Calculated properties

[PBEsol+DMFT] Co2Ir3Ru2(001) slab (C2/m, no. 12), 15.6 Å thick: largest screened d-shell local moment in the paramagnetic phase = 0.740 μ_B, max. instantaneous d moment = 1.629 μ_B, quasiparticle mass enhancement = 1.524
[r2SCAN meta-GGA] Cd3Mg5S8 (P-4, no. 81), Au atom occupying a Cd lattice site (site 1 of 2), sublattice concentration 1/6: substitution energy E_sub = 2.85 eV
[DFT (PBEsol)] Ti2IrO5 (C2/m) (remark: doubtful): cell volume per atom = 11.4 Å^3/atom
[SG4] W7Ta (P-4m2, no. 115): cell volume per atom = 16.2 Å^3/atom
[DFT (PBEsol)] Zr3Hf2C2N3(110) slab (I4/mmm, no. 139), 9.2 Å thick: surface energy = 1.69 J/m²
[r2SCAN meta-GGA] zinc-blende ZnTe(110) slab, 4.3 Å thick: E_vac − E_VBM = 5.62 eV; vs measured: ionisation energy = 5.76 eV ((110) face)
[DFT (PBEsol)] NiFe7 (P4/mmm, no. 123) (remark: doubtful): unit-cell edge length a = 4.878 angstrom, c = 3.453 angstrom
[HSE06 hybrid DFT] Sr6Co2C6P5N (Pm): mean nearest-neighbour distance of N = 1.205 angstrom, mean nearest-neighbour distance of P = 1.676 angstrom
[r2SCAN meta-GGA] dicobalt carbide (Co2C) (Pnnm, no. 58) (remark: doubtful: the cells may be in different spin or electronic states, so their differences needn't come from the stated change): arithmetic mean of the Voigt and Reuss shear moduli = 117.8 GPa, aggregate Young's modulus Y (VRH) = 309.9 GPa
[r²SCAN+SOC] TiNb14Al (P4/mmm), neutral Nb vacancy (site 3 of 5), 32-atom cell: electronic density of states near the Fermi level (within about 0.4 eV) = 1.174 states/eV per atom
[DFT (PBEsol)] Al3Ni2Pt (P-3m1, no. 164): enthalpy of formation = -0.77 eV atom⁻¹
[HSE06 hybrid DFT] In10Sn4Bi (I4/m), neutral Bi interstitial, 30-atom cell, from the pure elements (remark: doubtful: it includes the strain energy of another functional's geometry): defect formation enthalpy ΔH_f = -0.22 eV
[HSE06 hybrid DFT] La2H5(110) slab (I41/amd, no. 141), 7.8 Å thick (remark: doubtful: it includes the strain energy of another functional's geometry): surface energy = 0.84 J/m²
[r2SCAN meta-GGA] V3Te (Pm-3n, no. 223), I atom occupying a Te lattice site, sublattice concentration 1/8: electronic density of states near the Fermi level (within about 0.4 eV) = 0.630 states/eV per atom
[optB88-vdW] LuLi2KSb2 (P-3m1, no. 164), Hf atom occupying a Lu lattice site, sublattice concentration 1/4 (remark: doubtful: the moment doesn't fit the electron count, so bands are partly filled on this k-mesh): net spin magnetisation per cell = 0.890 μ_B, maximum spin magnetic moment on a single atom = 0.346 μ_B
[BEEF-vdW] ZnZrSc4 (P4/mmm, no. 123), Ag atom occupying a Zn lattice site, sublattice concentration 1/4: substitution energy E_sub = 0.43 eV
[DFT-LDA] CuCs5Sb2(11-20) slab (R-3m, no. 166), 15.9 Å thick: electron affinity (EA) = 1.40 eV
[PET-OMat-S (machine-learned potential)] PtCo2Ir (R-3m, no. 166): arithmetic mean of the Voigt and Reuss shear moduli = 116.0 GPa, aggregate Young's modulus Y (VRH) = 287.7 GPa, C11 = 393.1 GPa, C12 = 113.0 GPa, C13 = 78.65 GPa, C33 = 343.1 GPa
[r²SCAN+rVV10] In2ScNaCl6 (R3, no. 146), Cd atom occupying an In lattice site (site 2 of 2), sublattice concentration 1/8: net spin magnetisation per cell = 1 μ_B, maximum spin magnetic moment on a single atom = 0.489 μ_B
[r²SCAN+D3(BJ)] Sn3TaS8 (P2/m, no. 10), P atom occupying a S lattice site (site 1 of 4), sublattice concentration 1/16: unit-cell edge length a = 6.411 angstrom, unit-cell edge length b = 3.595 angstrom, c = 11.63 angstrom, average distance from the dopant site to its 3 nearest neighbors = 2.568 angstrom, per-atom volume change ΔV/V_0 = -0.798 %
[DFT (PBEsol)] AlFe5Mn2 (I4/mmm, no. 139): C13 = 197.9 GPa, C33 = 236.9 GPa, C44 = 178.1 GPa, maximum spin magnetic moment on a single atom = 2.449 μ_B, ν_H = 0.324, longitudinal acoustic velocity (polycrystalline average) = 6.380 km/s
[DFT (PBEsol)] Al3In2P2As3 (Imm2, no. 44) (remark: doubtful): ε(0) = 13.1
[DFT-LDA] CaN6 (Fddd) (remark: doubtful: it includes the strain energy of another functional's geometry): enthalpy of formation = -0.48 eV atom⁻¹; vs measured: formation enthalpy = 14.6 kJ/mol
[r2SCAN meta-GGA] BiInAg(001) slab (Immm, no. 71), 5.9 Å thick: surface energy = 0.64 J/m²